Computed values

We ran PBE on trigonal chromium titanium hafnium nitride (CrTiHfN3) (space group P3m1) and found that its energy of formation is -1.29 eV/atom.
We ran SCAN on orthorhombic CrAlO2Cl2 (space group Pmm2) (uniaxial strain ∥ [010]: +3%) and found that its net moment is 0.50 μB/atom.
When Al4NAsSb2 (space group R3m) is calculated with rev-vdW-DF2, the computed band gap is 0.00 eV.
When cubic La-Mn-In compound La5Mn3In2 (space group I2_13) is calculated with PBE, the energy of formation is 0.02 eV/atom.
When tetragonal tantalum vanadium oxide (TaVO5) (space group I4mm) is calculated with PBEsol (remark: doubtful: the gap is so narrow that the bands may be crossed or inverted), the computed band gap is 0.03 eV.
We ran PBEsol on trigonal Bi4TeSe (space group P-3m1) and found that its lattice constant a is 4.253 Å, its lattice constant c is 24.27 Å, its density is 9.109 g/cm³ and its mean distance to the nearest neighbour is 3.049 Å.
We ran PET-MAD-S 1.6 (machine-learned potential) on Au2Pb (space group Fd-3m) and found that its bulk modulus is 88 GPa.
When tetragonal Ge3C (space group P-4m2) is calculated with r2SCAN, the density is 5.631 g/cm³, the mean distance to the nearest neighbour is 2.167 Å, the lattice constant a is 3.605 Å, the lattice constant c is 5.216 Å and the mean distance from the C site to its 4 nearest neighbours is 2.103 Å.
When orthorhombic GeZrO4 (space group Pmn2_1) is calculated with PBEsol, the hole mass (harmonic mean over directions) is 1.766 m_e.
When Nb4VN5 (space group P-6m2) is calculated with PBEsol, the density of states within about 0.2 eV of the Fermi level is 0.141 states/eV per atom.
When tetragonal potassium sodium lithium oxide (KNa2LiO2) (space group I4mm) is calculated with r2SCAN (remark: without LO-TO splitting), the top optical phonon is 878 cm-1.
We ran PBEsol on tetragonal cerium manganese iron silicide (Ce4MnFe3Si4) (space group P-4m2) and found that its density of states within about 0.4 eV of the Fermi level is 1.760 states/eV per atom.
When hexagonal gallium vanadium carbide (GaVC2) (space group P6_3mc) is calculated with PET-OMAD-S (machine-learned potential), the energy of formation is 0.41 eV/atom.
We ran PBEsol on rhombohedral Bi2TeSe (space group R-3m) and found that its lattice constant a is 4.670 Å, its lattice constant c is 18.68 Å, its density is 8.817 g/cm³ and its mean distance to the nearest neighbour is 3.074 Å.
When trigonal copper aluminum gallium oxide (Cu2AlGaO4) (space group P-3m1) is calculated with PBE (remark: without LO-TO splitting), the top optical phonon is 751 cm-1.
We ran HSE06@PBE on K2Hg3Ge2S8 (space group C2) and found that its computed smallest direct gap is 3.025 eV.
When cubic gadolinium aluminum germanide (Gd3AlGe) (space group Pm-3m) is calculated with revPBE, the largest spin moment on one atom is 7.254 μB.
When In8TeSeS6 (space group Cm) (-1.5% biaxial strain in the (010) plane) is calculated with PBE (remark: doubtful: the result may have an error that comes from the set-up or the analysis), the mean electron mass is 0.35 m_e.
We ran MACE-MPA-0 (machine-learned potential) on trigonal cadmium magnesium zinc oxide (Cd3MgZn2O6) (space group P31m) and found that its shear modulus (Hill average) is 27.71 GPa, its Young's modulus (Hill average) is 76.18 GPa, its elastic constant C11 is 135.4 GPa, its elastic constant C12 is 77.22 GPa, its elastic constant C13 is 78.91 GPa and its elastic constant C33 is 179.7 GPa.
When cubic PtAsCu6 (space group Fm-3m) is calculated with WC, the density of states at the Fermi level is 0.384 states/eV per atom.
When orthorhombic zirconium hafnium oxide (ZrHf2O6) (space group C222) is calculated with PBEsol (remark: doubtful), the hole mass (harmonic mean over directions) is 2.046 m_e.
When CsLiCoF4 (space group P4/mmm) is calculated with r2SCAN, the lattice constant a is 4.032 Å, the lattice constant c is 6.908 Å, the density is 4.064 g/cm³, the mean distance to the nearest neighbour is 2.159 Å, the shortest distance from Cs to its first shell of neighbours is 3.225 Å and the longest distance from Cs to its first shell of neighbours is 3.454 Å.
We ran PET-OMat-S (machine-learned potential) on cubic tin carbide (Sn5C3) (space group P-43m) (remark: without LO-TO splitting) and found that its top optical phonon is 459 cm-1.
We ran PBE+D3(BJ) on trigonal Al4Te2SeS (space group P3m1) (remark: without LO-TO splitting) and found that its top optical phonon is 452 cm-1.
When orthorhombic scandium lead tantalum oxide (ScPb2TaO6) (space group Pmm2) (uniaxial strain ∥ [001]: -1%) is calculated with PBE, the lattice constant a is 4.056 Å, the lattice constant b is 8.217 Å, the lattice constant c is 4.237 Å, the density is 8.659 g/cm³, the mean distance to the nearest neighbour is 2.064 Å and the shortest distance from Sc to its first shell of neighbours is 2.005 Å.
When orthorhombic Li4Mg2SiSn (space group Cmm2) is calculated with MACE-MPA-0 (machine-learned potential), the volume is 17.6 Å³/atom.
When ScNi5 (space group P6/mmm) is calculated with PBE, the lattice constant a is 4.748 Å, the lattice constant c is 3.964 Å, the density is 7.262 g/cm³, the mean distance to the nearest neighbour is 2.447 Å, the shortest distance from Ni to its first shell of neighbours is 2.374 Å and the longest distance from Ni to its first shell of neighbours is 2.410 Å. When ScNi5 (P6/mmm) is measured, a = 4.69, c = 3.887 Å (diffraction).
When Mo4SSe7 (space group P3m1) (+1% biaxial strain in the (0001) plane) is calculated with r2SCAN+D3(BJ), the lattice constant a is 3.318 Å, the lattice constant c is 25.72 Å, the density is 6.560 g/cm³, the mean distance to the nearest neighbour is 2.513 Å, the shortest distance from Se to its first shell of neighbours is 2.529 Å and the longest distance from Se to its first shell of neighbours is 2.537 Å.
When trigonal tantalum niobium carbide (TaNbC) (space group P3m1) is calculated with PBE, the lattice constant a is 3.129 Å, the lattice constant c is 24.89 Å, the density is 11.25 g/cm³, the mean distance to the nearest neighbour is 2.196 Å, the shortest distance from Ta to its first shell of neighbours is 2.192 Å and the longest distance from Ta to its first shell of neighbours is 2.199 Å.
When monoclinic Ge2Sc2Te5 (space group Cm) is calculated with PBE, the mean distance from the Sc site to its 6 nearest neighbours is 2.960 Å.
When monoclinic palladium manganese nickel oxide (Pd2MnNiO4) (space group C2/m) (fixed Pd2CoNiO4 cell) is calculated with HSE06, the largest spin moment on one atom is 2.753 μB.
When orthorhombic tantalum molybdenum sulfide (TaMo3S8) (space group Imm2) (uniaxial strain ∥ [001]: +0.5%) is calculated with GFN1-xTB (tight binding), the density of states within about 0.4 eV of the Fermi level is 0.296 states/eV per atom, the energy relative to the unstrained cell is 0.191 meV/atom and the uniaxial stress, positive in tension is 0.710 GPa.